DFT results

GGA-PBEsol run on Chevrel-phase Mo6SnS8 finished: V/N = 17.9 Å^3/atom [experiment: volume 18.39 Å³/atom (diffraction)]